Simulation summary

Compound  Case  Method  Calculated bandgap energy [eV]  experiment
rock-salt SnTe  on the r2SCAN structure  G₀W₀@r2SCAN  0.28  band gap = 0.2 eV